First-principles data

| Crystal | Space group | System | experimental value | Method | Remark | Result |
|---|---|---|---|---|---|---|
| Ga₃AsSb₂ | P3m1, trigonal | ε_biax = +1% in the (0001) plane | - | DFT (r2SCAN) | - | strain component in the direction normal to (0001) -0.438 % |
| gadolinium hexaboride | Pm3̄m, cubic | under an applied pressure of 2.5 GPa | - | SCAN | - | magnetic moment per atom 1.00 μB per atom |
| PtCuAl | F4̄3m, cubic | - | - | PET-OMat-S (machine-learned potential) | - | elastic stiffness coefficient c11 128.1 GPa; elastic stiffness coefficient c12 138.2 GPa; elastic stiffness coefficient c44 -17.03 GPa |
| In₂GaAlAs₂P₂ | Pmm2, orthorhombic | shear strain of +3% between the [100] and [010] directions | - | HSE06@PBE | - | calculated band gap 1.58 eV |
| Al8P7As | R3 | - | - | optB88-vdW | - | direction-averaged hole mass m_h (harmonic mean) 0.305 m_e |
| ZnHgTe₂ | P3m1, trigonal | using the CdHgTe₂ cell parameters | - | DFT (LDA) | - | elastic stiffness coefficient c44 15.82 GPa; VRH Poisson's ratio 0.249; v_L (polycrystal) 2.872 km/s; shear sound speed (polycrystalline) 1.661 km/s; elastic Debye temperature θ_D 169.8 K |
| Mn₃Sn | I4/mmm, tetragonal | ε_biax = +1.2% in the (001) plane | - | DFT-PBEsol | - | cell parameter a 3.909 angstrom; cell length c 7.218 angstrom; mass per unit volume 8.537 g cm⁻³; mean distance to the closest neighbouring atom 2.660 angstrom; smallest first-neighbour distance of tin 2.660 angstrom; d_max from Sn to its first coordination shell 2.764 angstrom |
| ilmenite-type MnGeO3 | R-3 | +1% uniaxial strain along [0001] | unstrained MnGeO3 (Pbca): volume = 12.07 Å³/atom (diffraction) | rigid-ion Morse (force field) | - | volume 10.6 Å³/atom |
| CdZnS₂ | P4̄m2, tetragonal | uniaxially strained by -1% along [110] | - | DFT (LDA) | without LO-TO splitting | maximum zone-center phonon frequency (no LO-TO splitting) 318 cm⁻¹ |
| RhCo3 | Cmmm | - | - | DFT-PBE | - | cell parameter a 5.140 angstrom; cell parameter along the b axis 7.170 angstrom; cell length c 2.585 angstrom; mass per unit volume 9.750 g cm⁻³; mean distance to the closest neighbouring atom 2.556 angstrom; smallest first-neighbour distance of cobalt 2.556 angstrom |
| In2GaAlAs3P | Cm | +2.4% biaxial strain in the (001) plane, other dimensions held | - | DFT-PBEsol | doubtful: the gap is so narrow that the bands may be inverted | electron effective mass m* 0.02 m_e |
| anti-CdCl2-type caesium oxide | R3̄m, rhombohedral | ε_biax = -1.5% in the (0001) plane | unstrained Cs2O (anti-CdCl2 type, R-3m): a = 4.269 Å; unstrained Cs2O (hexagonal, R-3m): density = 4.65 g/cm³ (298 K) | DFT-PBEsol | - | cell parameter a 4.063 angstrom; cell length c 20.99 angstrom; mass per unit volume 4.678 g cm⁻³; mean distance to the closest neighbouring atom 2.804 angstrom; smallest first-neighbour distance of cesium 2.804 angstrom; d_max from Cs to its first coordination shell 2.804 angstrom |
| Na₃AuI₄ | R3̄m, rhombohedral | - | - | r2SCAN+D3(BJ)-ATM | - | electron effective mass m* 0.65 m_e |
| TaW3Ag | Cm | -2% uniaxial strain along [001] | - | DFT (r2SCAN) | - | d_max from Ag to its first coordination shell 3.233 angstrom; average transverse strain 0.564 % |
| VReS₂Se₂ | - | two-dimensional structure, using the MoReS₂Se₂ cell parameters | - | PBEsol+SOC | doubtful | E_vac − E_VBM 5.72 eV |
| Al₂Ga₄P₃As₃ | P1, triclinic | uniaxially strained by -1% along [010] | - | DFT (r2SCAN) | - | d_max from As to its first coordination shell 2.452 angstrom; average transverse strain 0.227 % |